DFT results

Within DFT (PBEsol), a Pd3La3Ge(010) slab (space group Imm2, no. 44) (8.6 Å thin film) is found to have a workfunction of 3.37 eV. Within r2SCAN+rVV10+SOC, a neutral vacant Sc site (VSc) (next to 1 S and 5 Se) in ordered Sc2S0.5Se2.5 (space group C2/m, no. 12) (periodic cell with 30 atoms) is found to have a N(E) within ~0.4 eV of EF of 0.159 states/eV per atom. Pd2TeSeO6 (space group Cm, no. 8) was studied in rVV10 (remark: doubtful), where its electron effective mass equals 1.02 mₑ. MgZn2HgTe4 (space group I-4) was studied in MACE-MPA-0+D3(BJ) (machine-learned potential), where its cell volume per atom equals 31.3 Å3/atom. a W2Ti2C3(001) slab (space group C2/m, no. 12) (15.4 Å thin film) was studied in r2SCAN meta-GGA, where its surface energy per unit area equals 2.77 J m⁻². A neutral Pd vacancy in ScPdNi2 (space group P4/mmm) (32-atom cell) was studied in AM05 (remark: doubtful), where its M_tot per cell equals 2.105 Bohr magnetons. Fe5Si3 (space group Cmmm) was studied in r2SCAN meta-GGA, where its cell volume per atom equals 10.4 Å3/atom. When Fe5Si3 (P63/mcm) is measured, the volume is 11.58 Å³/atom (diffraction). an In3MgSr(100) slab (space group I-4m2, no. 119) (9.3 Å thin film) was studied in WC (remark: doubtful), where its N(E) within ~0.2 eV of EF equals 0.459 states/eV per atom. A Be-on-Si substitution (BeSi) in zinc metasilicate (ZnSiO3) (space group Ibam, no. 72) (site fraction 1/8) was studied in MS-PBEl, where its calculated max. energy gap near EF equals 2.929 eV and its calculated electronic gap between occupied and empty levels equals 0.000 eV. Within r2SCAN+rVV10, Cs2RbMnO4 (space group Imm2) (remark: doubtful: it includes the strain energy of another functional's geometry) is found to have a formation energy of -1.90 eV per atom. Within HSE06 hybrid DFT, a S-on-N substitution (SN) (site 2 of 4) in Zr4HfCN4 (space group I4mm, no. 107) (site fraction 1/20) is found to have a substitution energy of 2.13 eV. Within r2SCAN meta-GGA, a Cl-on-B substitution (ClB) in Pt6Ba2BGe (space group R-3m, no. 166) (site fraction 1/4) is found to have a substitution energy of 2.40 eV. A neutral Co vacancy in Nb2Co3Cu (space group R-3m) (24-atom cell) was studied in HISS, where its spin polarization P close to the Fermi level equals 8.87 % and its maximum local spin moment equals 2.089 Bohr magnetons. Al2TiSr3O9 (space group P-3m1, no. 164) was studied in r2SCAN+D3(BJ)-ATM, where its N(E) within ~0.4 eV of EF equals 0.552 states/eV per atom. CuLi4Ni7 (space group Pm, no. 6) was studied in r2SCAN meta-GGA, where its density equals 6.256 g cm⁻³, its mean NN distance equals 2.411 Å, its lattice constant a equals 7.265 Å, its b-axis lattice constant equals 2.451 Å, its length of lattice vector c equals 7.486 Å and its conventional-cell β equals 90.92 deg. The (010) surface plane of rubidium bisulfide (RbHS) (space group P21/m, no. 11) (15.1 Å thin film) was studied in PBEsol+D3(BJ), where its ionization potential equals 4.47 eV. A neutral vacant Mg site (VMg) (site 3 of 3) in ZnMg2O3 (space group Cmmm, no. 65) (periodic cell with 48 atoms) was studied in r2SCAN meta-GGA, where its mean outward NN displacement Δr around the defect equals 0.139 Å and its maximum displacement of a host atom from its unrelaxed position equals 0.145 Å. a SnAu5Y6(010) slab (space group Cmmm, no. 65) (22.8 Å thin film) was studied in HISS, where its calculated bandgap equals 0.00 eV. A neutral Sc-on-Hf antisite defect (ScHf) (site 2 of 3) in Hf5Sc3N8 (space group R-3m, no. 166) (periodic cell with 32 atoms) was studied in DFT (PBEsol), where its N(E) within ~0.4 eV of EF equals 0.236 states/eV per atom. Within DFT (PBEsol), La6Co2N (space group C2/m) (remark: without LO-TO splitting) is found to have a highest optical phonon frequency at Γ of 366 cm-1. A neutral C-on-Ge antisite (site 3 of 3) in Si7C2Ge5 (space group C2) (56-atom cell, from the pure elements) was studied in HSE06 hybrid DFT, where its energy of formation equals 1.84 eV. Within DFT (PBEsol), the (100) surface plane of silver indium disulfide (AgInS2) (space group Pmn21, no. 31) (10.3 Å thin film) is found to have an ionization potential of 5.54 eV. A neutral vacant Mg site (VMg) in Zr3Mg (space group Pmmn, no. 59) (32-site supercell, μ_Mg at the Mg-rich limit) was studied in PET-MAD-S 1.6 (machine-learned potential), where its energy of formation equals 1.87 eV. Ta substituting for Hf in Hf4InSn (space group P4/mcc) (1 in 16) was studied in MACE-MPA-0 (machine-learned potential), where its substitution energy equals 0.74 eV. a VNbTi(110) slab (space group P4/nmm, no. 129) (4.5 Å thin film) was studied in r2SCAN meta-GGA, where its workfunction equals 4.40 eV. A neutral Sr interstitial (Sr_i) in GaPd2MgSr (space group I-4m2, no. 119) (periodic cell with 25 atoms) was studied in DFT (PBEsol), where its N(E) within ~0.4 eV of EF equals 0.443 states/eV per atom. Within r2SCAN meta-GGA, a Ti-on-Hf substitution (TiHf) in WNb3HfC5 (space group R3m, no. 160) (site fraction 1/4) is found to have a lattice constant a of 3.165 Å, a length of lattice vector c of 38.73 Å, a mean dopant–neighbour distance over the 6 closest atoms of 2.237 Å and a per-atom volume change ΔV/V0 of -0.765 %. A Sc-on-Ti substitution (ScTi) in ilmenite-type nickel titanium trioxide (site fraction 1/8) was studied in r2SCAN meta-GGA (remark: not the ground state), where its lattice constant a equals 5.043 Å, its length of lattice vector c equals 13.67 Å, its mean dopant–neighbour distance over the 6 closest atoms equals 2.102 Å and its per-atom volume change ΔV/V0 equals 0.344 %. Within optB88-vdW, a Br-on-O substitution (BrO) (site 3 of 4) in LaBCO (Ba2LaCu3O7) (space group P4mm, no. 99) (site fraction 1/28) (remark: doubtful: it includes the strain energy of another functional's geometry) is found to have a substitution energy of 2.98 eV. Zn3BeTe3S (space group R3m, no. 160) was studied in DFT (PBEsol), where its total (electronic + ionic) dielectric constant equals 10.7. Within r2SCAN meta-GGA, a Rh5Ir3(110) slab (space group P4/mmm, no. 123) (7.6 Å thin film) is found to have a mean NN distance of 2.616 Å, a geometric slab thickness excluding atomic radii of 5.632 Å and a smallest interatomic separation of 2.606 Å. Within r2SCAN meta-GGA, a neutral interstitial B atom (B_i) in ZnCu3Ca2Ge4 (space group P-4m2, no. 115) (periodic cell with 30 atoms) is found to have a maximum displacement of a host atom from its unrelaxed position of 0.584 Å.